Computed values

According to WC, Fe2Co3Ge (No. 164) (-2% axial strain in the [0001] direction) has a magnetic moment of 1.64 Bohr magnetons per atom.

At the r²SCAN+rVV10 level, MgMn2Au2Sn (Imm2) (remark: not the ground state) shows a magnetic moment of 1.40 Bohr magnetons per atom.

At the hybrid DFT (HSE06) level, Sc5FeSe6 (No. 162) (remark: not the ground state) shows a magnetic moment of 0.19 Bohr magnetons per atom.

At the DFT (PBEsol) level, Mn3FeB4 (Pm) shows a magnetic moment of 0.85 Bohr magnetons per atom.

At the DFT (PBEsol) level, CrGaNbVO8 (Cm) shows a magnetic moment of 0.25 Bohr magnetons per atom.

According to hybrid DFT (HSE06), monoclinic wolframite-type CuWO4 (remark: not the ground state) has a magnetic moment of 0.17 Bohr magnetons per atom.

According to DFT (PBEsol), SrMn2H6 (No. 191) has a magnetic moment of 0.71 Bohr magnetons per atom.

According to OFR2, karelianite (V2O3) (-2.4% biaxial strain parallel to (10-10)) has a magnetic moment of 0.80 Bohr magnetons per atom.

At the DFT (LDA) level, HfTiMoCo (No. 99) shows a magnetic moment of 0.00 Bohr magnetons per atom.

According to DFT (r2SCAN), BaMnWO6 (No. 149) has a magnetic moment of 0.33 Bohr magnetons per atom.

According to hybrid DFT (HSE06), L12 Fe3Pt (Pm-3m) (-2.4% biaxial strain in the (110) plane) has a magnetic moment of 2.48 Bohr magnetons per atom. Experiment gives unstrained Fe0.75Pt0.25 (Pm-3m) a saturation moment per atom of 2.15 μB.

At the r²SCAN+SOC level, 1T-Gd2CCl2 shows a magnetic moment of 2.79 Bohr magnetons per atom.